Within r2SCAN meta-GGA, V_N^{0} (site 3 of 3) in rhombohedral Sc4InN5 (R-3m) (supercell size: 30 atoms, reference: pure elements) is found to have an energy of formation of 2.55 eV.
Within HSE06 hybrid DFT, a neutral Al vacancy in chalcopyrite AgAlS2 (I-42d) (40-atom cell) (remark: doubtful) is found to have a theoretical maximum bandgap in the neighbourhood of the Fermi energy of 2.402 eV, a net magnetic moment of the simulation cell (spin only) of 3 Bohr magnetons and a largest atomic spin magnetic moment of 0.335 Bohr magnetons. In the lab, undoped AgAlS2 (I-42d) shows a band gap of 3.13 eV (single crystal, room-temperature gap).
tetragonal silver aluminium oxide (I-42d) was studied in HSE06 hybrid DFT, where its theoretical VBM–CBM gap equals 2.32 eV. As measured, AgAlO2 (Pna21) has a band gap of 2.95 eV (powder).
Br substituting for Se in Cs4KCuO2Se (P4/mmm) (1 in 4) was studied in mBEEF (remark: doubtful: the moment doesn't fit the electron count, so bands are partly filled on this k-mesh), where its net magnetic moment of the simulation cell (spin only) equals 0.752 Bohr magnetons and its largest atomic spin magnetic moment equals 0.006 Bohr magnetons.
Within MS-PBEl, triclinic In2CrMnO6 (P1) is found to have a largest atomic spin magnetic moment of 3.726 Bohr magnetons.
Within r2SCAN meta-GGA, rhombohedral Y2Ga3Al3 (R-3m) is found to have a theoretical VBM–CBM gap of 0.00 eV.
The (100) surface of Ta2WSi2 (P4/mbm) (13.1 Å film) was studied in r2SCAN meta-GGA, where its mean density of states in a window of roughly ±0.2 eV centred on EF equals 0.381 states/eV per atom.
tetragonal dilithium cyanamide(100) surface (I4/mmm) (thickness t = 3.7 Å) was studied in LAK (remark: doubtful: it includes the strain energy of another functional's geometry), where its specific surface energy equals 0.46 J/m².
Within DFT (PBEsol), cubic nickel digermanide(110) surface (Fm-3m) (thickness t = 10.0 Å) is found to have a work function φ of 4.71 eV.
Within r2SCAN meta-GGA, V_Sn^{0} (4-fold site) in monoclinic SnSi3C (Cm) (30-site supercell) is found to have a mean radial displacement of the defect's first coordination shell (positive outward) of -0.382 Å and a maximum host-atom displacement Δr_max of 0.651 Å.
Within r²SCAN+rVV10, V_Bi^{0} in trigonal Ba3ScBi2O9 (P-3m1) (30-site supercell) is found to have a mean density of states in a window of roughly ±0.4 eV centred on EF of 0.658 states/eV per atom.
Within r²SCAN+SOC, tetragonal Cu2InAlTe4 (I-42m) (remark: doubtful) is found to have a conduction-band effective mass of 0.09 m0.
Within vdW-DF-cx, tetragonal IrZn8(100) surface (I4/mmm) (thickness t = 16.3 Å) (remark: doubtful: it includes the strain energy of another functional's geometry) is found to have a specific surface energy of 1.72 J/m².
Na substituting for Ni in NiAl2O4 (I41/amd) (1 in 4) was studied in AM05+U (remark: doubtful: the cells may be in different spin or electronic states, so their differences needn't come from the stated change), where its mean density of states in a window of roughly ±0.4 eV centred on EF equals 0.230 states/eV per atom.
F_i^{0} in monoclinic Ga5AlAsSb5 (Pm) (24-site supercell) was studied in DFT-LDA (remark: doubtful: the moment doesn't fit the electron count, so bands are partly filled on this k-mesh), where its theoretical occupied-unoccupied gap equals 0.000 eV.
Within r2SCAN meta-GGA, Re_Si in cubic monocalcium silicate perovskite (1 of 8 replaced) is found to have a lattice parameter a of 3.626 Å, an average bond length at the dopant site (6 nearest neighbors) of 1.948 Å and a change in cell volume per atom of 4.711 %.
Within DFT (PBEsol), FeSbSe (P21/c) is found to have a mean atomic volume of 17.5 Å³ per atom.
Within r2SCAN meta-GGA, trigonal CdGeTeO6 (P312) is found to have a theoretical VBM–CBM gap of 2.70 eV.
Within DFT (PBEsol), a neutral O interstitial in BaNbAs (P4/nmm) (24-atom cell) is found to have a mean density of states in a window of roughly ±0.4 eV centred on EF of 0.446 states/eV per atom.
Within DFT (PBEsol), monoclinic Ga2AlAsSe3(010) surface (Cm) (thickness t = 5.8 Å) (remark: doubtful: the cell's symmetry or starting geometry may have kept it from a lower structure) is found to have an EA of 4.49 eV.
Within TM, Cl substituting for S in Hf3SSe3Te2 (P3m1) (1 in 4) is found to have a mean density of states in a window of roughly ±0.4 eV centred on EF of 0.272 states/eV per atom.
Within r2SCAN meta-GGA, a (11-20) surface slab of Hf4Sb2AsP (≈8-Å-thick layer) is found to have a work function φ of 4.18 eV.
Ag_Rh (site 2 of 2) in tetragonal HfRh6Sb (P4/mmm) (1 of 24 replaced) was studied in r2SCAN meta-GGA, where its mean density of states in a window of roughly ±0.4 eV centred on EF equals 0.698 states/eV per atom.
A neutral Ir interstitial in Ca2IrPd3Ga4 (P-4m2) (30-atom cell, from the pure elements) was studied in PET-OMAD-S (machine-learned potential), where its energy of formation equals 1.11 eV.